Calculated properties

According to DFT (LDA), rhombohedral MgGa2SnO6 (R3, no. 146) has a computed bandgap of 2.53 eV.
At the r²SCAN+SOC level, monoclinic Ba4AgAs (P2/m, no. 10) shows a computed bandgap of 0.00 eV.
At the r²SCAN+SOC level, HfZrTi2Ta4Ge4 (Amm2) shows a computed bandgap of 0.00 eV.
As measured, unstrained Cu2ZnSiTe4 (tetragonal, I-42m) has a band gap of 1.47 eV. According to B3LYP, stannite-type Cu2ZnSiTe4 (-0.75% [110] uniaxial strain) has a computed bandgap of 1.25 eV.
According to ωB97X, rhombohedral ordered GeS0.2Se0.4Te0.4 (R3m, no. 160) (remark: doubtful: the k-mesh, or the interpolation on it, may be too coarse) has a computed bandgap of 5.85 eV.
According to HSE12, tetragonal ordered InP0.8Sb0.2 (I-4m2, no. 119) ((001) in-plane biaxial strain of -2%) has a computed bandgap of 0.95 eV.
In the lab, unstrained CaMoO4 (tetragonal scheelite, I41/a) shows a band gap of 3.79 eV (powder, UV-vis diffuse reflectance). At the DFT-HSE06 level, scheelite-type CaMoO4 ((110) in-plane biaxial strain of +3%) shows a computed bandgap of 4.81 eV.
Experiment gives unstrained Bi2Se2Te (alloy, R-3m) a band gap of 0.25 eV (ARPES at 10-80 K). At the DD-r²SCANH level, skippenite (Bi2Se2Te) ((0001) in-plane biaxial strain of +1.5%) shows a computed bandgap of 1.10 eV.
According to HISS, monoclinic Cd6S5Se (C2/m, no. 12) has a computed bandgap of 1.36 eV.
According to DFT-PBEsol, GaAlWO6 (P-31c) has a computed bandgap of 2.29 eV.
At the DD-PBE0 level, trigonal SrBeSbH (P3m1, no. 156) (-3% [0001] uniaxial strain) shows a computed bandgap of 2.01 eV.
At the WC level, orthorhombic Ti2In (Cmcm, no. 63) shows a computed bandgap of 0.00 eV.